HSE06@PBE gives ordered chalcopyrite zinc tin diphosphide a computed E_g (direct) of 1.671 eV. In the lab, ZnSnP2 (I-42d) shows a band gap of 1.66 eV (chalcopyrite, at Γ).
HSE06@PBE predicts that InGaPAs(11-20) [R3m, #160] (6.2 Å thick) has a computed E_g (direct) of 1.424 eV.
r2SCAN+D3(BJ) gives ZnTiAs2S8 [C2, #5] a computed E_g (direct) of 0.631 eV.
HSE06@PBE predicts that SnSiO4(010) [Cmmm, #65] (9.8 Å thick) has a computed E_g (direct) of 2.970 eV.
DFT (PBEsol) gives the (100) surface of Al5As4Sb [I-4m2] (4.1 Å film) a computed E_g (direct) of 1.381 eV.
PBE+D3(BJ) predicts that BiSbTe3 [Cm] (remark: doubtful: the gap is so narrow that the bands may be crossed or inverted) has a computed E_g (direct) of 0.089 eV.
HSE06@PBE gives orthorhombic calcium dihydride(100) (8.9 Å thick) a computed E_g (direct) of 4.580 eV.
hybrid DFT (HSE06) predicts that rock salt stannous selenide(001) (14.9 Å thick) has a computed E_g (direct) of 0.366 eV. As measured, bulk SnSe (orthorhombic layered, Pnma) has a smallest direct gap of 1.06 eV (single crystal, 300 K, spectroscopic ellipsometry).
SCAN gives SiSn(0001) [P-6m2, #187] (H-passivated thin film, t = 20.9 Å) a computed E_g (direct) of 0.441 eV.
DFT (PBEsol) predicts that the (010) surface of AlNbO4 [Pbcn] (5.6 Å film) has a computed E_g (direct) of 4.016 eV.
DFT (LDA) gives β-tritin tetranitride(0001) (6.9 Å thick) a computed E_g (direct) of 0.216 eV. In the lab, bulk Sn3N4 (γ, spinel, Fd-3m) shows a band gap of 1.55 eV.
hybrid DFT (HSE06) gives an atomically thin sheet of BiSbSe2Te [R3m, #160] (1L) a computed E_g (direct) of 1.718 eV. Measurements on bulk BiSbSe2Te (tetradymite solid solution, R-3m) find a band gap of 0.3 eV (77 K, scanning tunneling spectroscopy).